We ran QSGW on α-LiGaO2 (space group R-3m) and found that its calculated electronic band gap is 8.21 eV. Experiment gives LiGaO2 (Pna21) a band gap of 5.6 eV (powder, optical band gap).

When tetragonal CsRh6Al4Bi2 (space group P4/mmm) is calculated with r2SCAN meta-GGA, the magnetization M is 0.00 μ_B/atom.

When triclinic Sc13Ru7IrPt6Si (101) (space group P1) is calculated with r2SCAN meta-GGA, the γ_surf is 2.05 J/m².

We ran r2SCAN meta-GGA on tetragonal K2BiPaO6 (space group P4/mmm) and found that its D_calc is 6.57 g/cm^3, its formation energy ΔE_cp relative to the most competing phases is 22 meV/atom and its cohesive energy E_c is 5.05 eV per atom.

We ran r2SCAN meta-GGA on pyrope (Mg3Al2Si3O12) and found that its magnetization M is 0.00 μ_B/atom.

When triclinic CaGd15Ti15SiO48 (space group P1) is calculated with r²SCAN+U, the heat of formation is -3.52 eV per atom.

We ran r²SCAN+U on cubic Mg7Fe2O9 (space group Fm-3m) and found that its shear modulus μ is 111 GPa and its Young modulus is 273 GPa.

When orthorhombic V3Ni9Cu2 (010) (space group Cmmm) is calculated with r2SCAN meta-GGA, the work function φ is 4.61 eV.

We ran r2SCAN meta-GGA on hexagonal BaO (space group P63/mmc) and found that its V/N is 20.9 Å³ per atom.

We ran r²SCANh on orthorhombic In15IrMo8O48 (space group Cmm2) and found that its D_calc is 6.59 g/cm^3.

When cubic Mg3Zn12GeSe16 (space group I-43m) (element: Ge) is calculated with a learned potential, harmonic, on a structure that the potential relaxed and DFT didn't, the minimum optical mode frequency at Γ from a machine-learning force field (MLFF, imaginary modes negative) is 43 cm^-1, the ML-potential frequency of the top Gamma-point phonon excluding the LO shift is 313 cm^-1, the lowest cell-doubling zone-boundary phonon frequency (MLIP, imaginary modes shown as negative) is 16 cm^-1, the imaginary soft-mode frequency from an ML potential (most negative value, 0 if none) is 0 cm^-1, the phonon ω_max (MLIP) is 324 cm^-1 and the ⟨ω_ph⟩ (ML potential) is 161 cm^-1.

We ran r²SCAN+D4 on 4Hb-TaSe2 (space group P63/mmc) and found that its exfoliation energy (E_exf) is 19.1 meV/Å² and its exfoliation energy excluding the vdW contribution is 6.3 meV/Å².

We ran r²SCAN+rVV10 on the (110) surface of Al5As3Se3 (space group Pmc21) and found that its γ_surf is 0.69 J/m².

We ran RPA, on RPBE's structures on the (010) surface of Nb7O8 (space group Cmmm) (sites: 1) and found that its H adsorption energy (RPA) is 0.43 eV.

When BaHgS2 (space group Pmc21) is calculated with derived from HSE06, and from the study of doping limits (r²SCAN, against HSE06's band edges), the Fermi energy range ΔE_F between the two doping limits is 1.54 eV.

We ran r²SCAN+rVV10 on triclinic Ba7Sb2Te4 (space group P1) and found that its D_calc is 5.11 g/cm^3 and its cohesive energy E_c is 4.13 eV per atom.